Calculated properties

- LaFeO2S (space group P4/mmm): SevenNet-l3i5 (machine-learned potential) bulk modulus 105 GPa
- Zn<sub>2</sub>GeSiN<sub>4</sub> (space group #7), (100) biaxial strain, ε = +1%: PBE longest distance from Zn to its first shell of neighbours 2.136 Å, strain normal to the (100) plane -0.454 %
- TaNbC<sub>2</sub> (space group #123): PBE (remark: without LO-TO splitting) highest zone-center phonon 593 cm-1
- PbSiAs<sub>2</sub> (space group #160): PBE+D3(BJ) lattice constant a 3.878 Å, lattice constant c 26.04 Å, density 5.657 g/cm³, mean distance to the nearest neighbour 2.459 Å, shortest distance from As to its first shell of neighbours 2.317 Å, longest distance from As to its first shell of neighbours 2.466 Å
- bcc Fe (space group Im-3m): PBEsol elastic constant C12 166.2 GPa, elastic constant C44 125.4 GPa, largest spin moment on one atom 2.084 μB [lab value: C12 134.6 GPa (α, bcc, single crystal, 300 K), C44 117.83 GPa (α, single crystal, 300 K, adiabatic), ordered moment 2.2 μB (for Fe, neutron scattering)]
- MgZnSSe (space group #156): HSE06 computed smallest direct gap 2.967 eV
- zinc-blende AlP (space group F-43m), -1.5% uniaxial strain along [110]: PBEsol (remark: without LO-TO splitting) highest zone-center phonon 442 cm-1 [lab value: unstrained AlP (sphalerite, F-43m): zone-centre TO phonon 439 cm⁻¹ (298 K)]
- ZrTiCo2As2 (space group P-4m2): PBEsol formation energy -0.91 eV/atom
- MgHg3Ge2Se8 (space group C2): PBE lattice constant a 8.228 Å, lattice constant b 11.54 Å, lattice constant c 8.232 Å, density 5.960 g/cm³, mean distance to the nearest neighbour 2.492 Å, β of the conventional cell 90.00 °
- WMoN<sub>2</sub> (space group #25), (010) biaxial strain, ε = +0.5%: LDA density of states within about 0.2 eV of the Fermi level 0.503 states/eV per atom, mean Fermi velocity 5.693 10⁵ m/s, energy relative to the unstrained cell 0.819 meV/atom, mean in-plane stress, positive in tension 3.373 GPa
- WZr2TiSi4 (space group Pm): PBE mean distance from the W site to its 7 nearest neighbours 2.629 Å
- Ta<sub>2</sub>NbN<sub>3</sub> (space group #44): PET-MAD-S 1.6 (machine-learned potential) lowest optical phonon at the zone centre (negative if imaginary) 123.2 cm⁻¹
- La2LuAl3O9 (space group Cmmm), at 7.5 GPa: HSE06@PBE computed smallest direct gap 5.378 eV
- PdCoO<sub>2</sub> delafossite: r²SCAN (remark: doubtful) density of states within about 0.2 eV of the Fermi level 0.121 states/eV per atom
- Cu<sub>2</sub>Co<sub>3</sub>Pt (space group #65): PBEsol density 11.82 g/cm³, mean distance to the nearest neighbour 2.430 Å, lattice constant a 4.210 Å, lattice constant b 12.56 Å, lattice constant c 2.651 Å, mean distance from the Cu site to its 14 nearest neighbours 2.638 Å
- InB<sub>2</sub>N<sub>3</sub> (space group #156), -2.4% [0001] uniaxial strain: PBEsol lattice constant a 2.865 Å, lattice constant c 14.44 Å, density 5.776 g/cm³, mean distance to the nearest neighbour 1.606 Å, shortest distance from B to its first shell of neighbours 1.446 Å, longest distance from B to its first shell of neighbours 1.727 Å
- Al<sub>2</sub>SeS, sheet: PBE (remark: doubtful) electron affinity 4.01 eV
- molybdenum trichloride, sheet: PBEsol (remark: not the ground state) largest spin moment on one atom 0.789 μB
- PTaO<sub>4</sub> (space group #65): PBEsol volume 9.4 Å³/atom
- Al<sub>5</sub>PAs<sub>4</sub> (space group #160): PET-MAD-S 1.6 (machine-learned potential) elastic constant C44 36.25 GPa, Poisson's ratio (Hill average) 0.254, Vickers hardness (empirical estimate) 6.203 GPa, longitudinal speed of sound in a polycrystal 6.015 km/s, transverse speed of sound in a polycrystal 3.452 km/s, elastic Debye temperature 404.8 K
- InAlN<sub>2</sub> (space group #31), with the lattice vectors of GaAlN<sub>2</sub>: PBE0@PBE computed band gap 3.43 eV [lab value: Al0.5In0.5N (alloy, wurtzite, P63mc): optical gap 2.56 eV (film, sputtered on sapphire, degenerate n-type 10^20-10^21 cm-3, Burstein-Moss shifted)]
- GST-225 (space group #8): PET-MAD-S 1.6 (machine-learned potential) volume 31.9 Å³/atom
- HfVN<sub>2</sub> (space group #187): PBE lowest optical phonon at the zone centre (negative if imaginary) 141.9 cm⁻¹
- CoNiGe<sub>2</sub> (space group #31), (001) biaxial strain, ε = -1%: PBE volume 13.4 Å³/atom
- K4ZnP2 (space group R-3m), +3% shear strain between [0001] and [1-100]: HSE06@PBE computed band gap 1.62 eV
- TiSi<sub>5</sub>N<sub>8</sub> (space group #166): GFN1-xTB (tight binding) volume 8.9 Å³/atom
- MgZn3O4 (space group Cc): SevenNet-0+D3(BJ) (machine-learned potential) energy relative to the Pm order 0.125 meV/atom
- TaW7 (space group P2/m): PBEsol shortest distance from Ta to its first shell of neighbours 2.740 Å, longest distance from Ta to its first shell of neighbours 2.764 Å
- LaTa<sub>3</sub>O<sub>9</sub> (space group #12), +2% [010] uniaxial strain: PBEsol energy relative to the unstrained cell 3.592 meV/atom, uniaxial stress, positive in tension 4.290 GPa
- YSc2N3 (space group Immm): PBE (remark: without LO-TO splitting) highest zone-center phonon 534 cm-1
- Li<sub>2</sub>TaNbO<sub>6</sub> (space group #38), (100) biaxial strain, ε = +4.5%: GW (G0W0 from PBEsol) computed band gap 5.85 eV
- Ge<sub>3</sub>Si<sub>13</sub> (space group #6), (001) biaxial strain, ε = +1.5%: PBE longest distance from Ge to its first shell of neighbours 2.449 Å, strain normal to the (001) plane -0.565 %